Calculated properties

We ran DFT (PBEsol) on K3TaNb2O9 (potassium tantalum niobium oxide) (Amm2) and found that its lattice constant a is 3.974 Å, its lattice constant b is 16.99 Å and its lattice constant c is 5.673 Å.

We ran r2SCAN meta-GGA on a La atom occupying a Ba lattice site in rock-salt BaS (25% La) and found that its lattice constant a is 6.264 Å, its mean distance from the doped site to its 6 nearest neighbours is 3.132 Å and its change in volume per atom is -7.206 %.

We ran DFT (PBEsol) on a Ga atom occupying a Si lattice site (site 3 of 3) in ordered Sn0.125Si0.375Ge0.5 (C2) (1 in 12) and found that its lattice constant a is 8.009 Å, its lattice constant b is 22.86 Å, its lattice constant c is 5.665 Å, its mean distance from the doped site to its 4 nearest neighbours is 2.441 Å and its change in volume per atom is 0.497 %.

We ran DFT (PBEsol) on La substituting for Ba in BaNi2P4 (I4/mmm) (1 in 4) and found that its lattice constant a is 6.512 Å, its lattice constant c is 5.620 Å, its mean distance from the doped site to its 24 nearest neighbours is 3.463 Å and its change in volume per atom is -1.374 %.

We ran DFT (PBE) on YSc4N5 (yttrium scandium nitride) (C2/m) and found that its lattice constant a is 10.79 Å, its lattice constant b is 3.253 Å, its lattice constant c is 7.981 Å, its density is 4.613 g/cm³, its mean distance to the nearest neighbour is 2.240 Å and its β of the conventional cell is 119.5 °.

We ran DFT (PBEsol) on C substituting for As (next to 2 Ga and 2 In) in InGa3As3Sb (Cm) (5.56% C) and found that its lattice constant a is 13.65 Å, its lattice constant b is 4.114 Å, its lattice constant c is 7.170 Å, its mean distance from the doped site to its 4 nearest neighbours is 2.096 Å and its change in volume per atom is -2.601 %.

When a Li atom occupying a Cu lattice site (site 1 of 3) in AgCu5Sn2 intermetallic (Amm2) (1 in 20) is calculated with DFT (PBEsol), the lattice constant a is 4.324 Å, the lattice constant b is 5.631 Å, the lattice constant c is 9.634 Å, the mean distance from the doped site to its 12 nearest neighbours is 2.757 Å and the change in volume per atom is 0.223 %.

We ran DFT (PBE) on an O atom occupying a N lattice site in La2NP (R-3m) (under +1% of biaxial strain in the (0001) plane ({111} on the underlying cubic axes), 1 in 7) and found that its lattice constant a is 4.025 Å, its lattice constant c is 19.69 Å, its mean distance from the doped site to its 6 nearest neighbours is 2.775 Å and its change in volume per atom is -0.426 %.

We ran DFT (PBEsol) on ordered CdTe0.5S0.5 (P-4m2) and found that its lattice constant a is 4.368 Å and its lattice constant c is 6.130 Å.

We ran DFT (PBEsol) on ordered In0.25Ga0.75P (R3m) and found that its lattice constant a is 3.918 Å and its lattice constant c is 38.56 Å.

When an Al atom occupying a Si lattice site (next to 1 Co, 6 Ni and 6 Si) in CoNi3Si4 (cobalt nickel silicide) (R3) (25% Al) is calculated with DFT (PBE), the lattice constant a is 6.328 Å, the lattice constant c is 7.936 Å, the mean distance from the doped site to its 13 nearest neighbours is 2.592 Å and the change in volume per atom is 1.642 %.

When a Sb atom occupying a Sn lattice site in ZrSnSe4 (zirconium tin selenide) (P2/m) (under -3% of biaxial strain in the (100) plane ({0001} on the underlying hexagonal axes), 1 in 4) is calculated with PBE+D3(BJ), the lattice constant a is 6.146 Å, the lattice constant b is 3.657 Å, the lattice constant c is 6.509 Å, the mean distance from the doped site to its 6 nearest neighbours is 2.722 Å and the change in volume per atom is 0.251 %.

We ran PBE+D3(BJ) on BiSbSTe2 (R3m) and found that its lattice constant a is 4.191 Å, its lattice constant c is 28.86 Å, its density is 7.012 g/cm³, its mean distance to the nearest neighbour is 2.923 Å and its mean spacing of the layers is 9.620 Å.

When a Si atom occupying a Ga lattice site (site 5 of 5) in In2Ga5AlSe8 (indium gallium aluminum selenide) (P3m1) (1 in 20) is calculated with r²SCAN+D3(BJ), the lattice constant a is 3.816 Å, the lattice constant c is 32.62 Å, the mean distance from the doped site to its 4 nearest neighbours is 2.394 Å and the change in volume per atom is -0.255 %.

When HfS3 (hafnium sulfide) (P21/m) is calculated with PBE+D3(BJ), the lattice constant a is 5.045 Å, the lattice constant b is 3.573 Å, the lattice constant c is 8.876 Å, the density is 5.746 g/cm³, the mean distance to the nearest neighbour is 2.333 Å and the β of the conventional cell is 97.13 °. In experiments on it, a = 5.114, b = 3.608, c = 8.974 Å (monoclinic ZrSe3-type, powder XRD, on the paper's own axes) and the density is 5.7 g/cm³.

When P substituting for N (site 2 of 2) in Ti2NbCN2 (Imm2) (10% P) is calculated with r2SCAN meta-GGA, the lattice constant a is 3.099 Å, the lattice constant b is 4.377 Å, the lattice constant c is 9.346 Å, the mean distance from the doped site to its 6 nearest neighbours is 2.355 Å and the change in volume per atom is 3.918 %.

We ran r2SCAN meta-GGA on NaCdSb (sodium cadmium antimonide) (Pnma) and found that its lattice constant a is 7.992 Å, its lattice constant b is 4.743 Å and its lattice constant c is 8.525 Å.

We ran r²SCAN+rVV10 on TaMoSe4 (tantalum molybdenum selenide) (Cm) and found that its lattice constant a is 12.95 Å, its lattice constant b is 3.388 Å, its lattice constant c is 5.880 Å, its density is 7.716 g/cm³, its mean distance to the nearest neighbour is 2.551 Å and its β of the conventional cell is 98.68 °.

When an I atom occupying a Se lattice site (site 1 of 2) in ordered GaSe0.5S0.5 (P3m1) (1 in 8) is calculated with PBE+D3(BJ), the lattice constant a is 3.721 Å, the lattice constant c is 15.68 Å, the mean distance from the doped site to its 3 nearest neighbours is 2.824 Å and the change in volume per atom is 1.813 %.

We ran r2SCAN meta-GGA on Cl substituting for O (4-fold site) in Li2GeO3 (Cmc21) (1 in 18) and found that its lattice constant a is 9.802 Å, its lattice constant b is 5.515 Å, its lattice constant c is 4.945 Å, its mean distance from the doped site to its 4 nearest neighbours is 2.315 Å and its change in volume per atom is 5.480 %.

When N substituting for O (next to 2 Cd and 4 Mg) in Mg2CdZnO4 (P4/mmm) (1 in 16) is calculated with r2SCAN meta-GGA, the lattice constant a is 4.414 Å, the lattice constant c is 4.352 Å, the mean distance from the doped site to its 6 nearest neighbours is 2.174 Å and the change in volume per atom is -0.242 %.

We ran rVV10 on an As atom occupying a Te lattice site (site 2 of 4) in WTiMo2Te8 (tungsten titanium molybdenum telluride) (Cm) (1 in 16) and found that its lattice constant a is 7.266 Å, its lattice constant b is 27.97 Å, its lattice constant c is 3.624 Å, its mean distance from the doped site to its 3 nearest neighbours is 2.542 Å and its change in volume per atom is -0.978 %.

We ran DFT (PBEsol) on Hf2S (P63/mmc) and found that its lattice constant a is 3.342 Å and its lattice constant c is 11.66 Å. When it is measured, a = 3.37, c = 11.79 Å (X-ray diffraction).

We ran r2SCAN meta-GGA on Ru2Pt intermetallic (R32) and found that its lattice constant a is 4.733 Å and its lattice constant c is 13.10 Å.

We ran DFT (PBEsol) on a two-dimensional structure of Y2Te2Se and found that its lattice constant a is 4.200 Å and its height between the outermost atoms is 6.873 Å.

When an Y atom occupying a Hf lattice site (site 2 of 2) in ordered Hf0.75Zr0.25O2 (I-42m) (1 in 12) is calculated with DFT (PBE), the lattice constant a is 5.113 Å, the lattice constant c is 10.49 Å, the mean distance from the doped site to its 4 nearest neighbours is 2.253 Å and the change in volume per atom is 1.133 %.

We ran DFT (PBEsol) on an Ag atom occupying a Ti lattice site in TiNbRu2 intermetallic (P4/mmm) (under +1% of biaxial strain in the (001) plane, 25% Ag) and found that its lattice constant a is 4.418 Å, its lattice constant c is 3.065 Å, its mean distance from the doped site to its 8 nearest neighbours is 2.774 Å and its change in volume per atom is 0.169 %.

We ran DFT (PBEsol) on Sb substituting for Ge (site 1 of 3) in Ge3Si5 (Pmm2) (1 in 12) and found that its lattice constant a is 3.922 Å, its lattice constant b is 3.936 Å, its lattice constant c is 11.05 Å, its mean distance from the doped site to its 4 nearest neighbours is 2.593 Å and its change in volume per atom is 1.087 %.

When Sr2ZnBi2 intermetallic (Ibam) is calculated with DFT (PBE), the lattice constant a is 7.088 Å, the lattice constant b is 13.93 Å and the lattice constant c is 6.969 Å.

When HfTi3N4 (R-3m) is calculated with DFT (PBEsol), the lattice constant a is 3.037 Å and the lattice constant c is 29.56 Å.

When an In atom occupying a Sn lattice site (next to 6 S) in ZrSnS2Se2 (P3m1) (1 in 6) is calculated with rev-vdW-DF2, the lattice constant a is 3.758 Å, the lattice constant c is 23.42 Å, the mean distance from the doped site to its 6 nearest neighbours is 2.646 Å and the change in volume per atom is -1.513 %.

We ran DFT (PBEsol) on a Ge atom occupying a Ga lattice site (site 3 of 4) in InGa4AlSb6 (indium gallium aluminum antimonide) (P3m1) (1 in 12) and found that its lattice constant a is 4.407 Å, its lattice constant c is 21.35 Å, its mean distance from the doped site to its 4 nearest neighbours is 2.710 Å and its change in volume per atom is 0.573 %.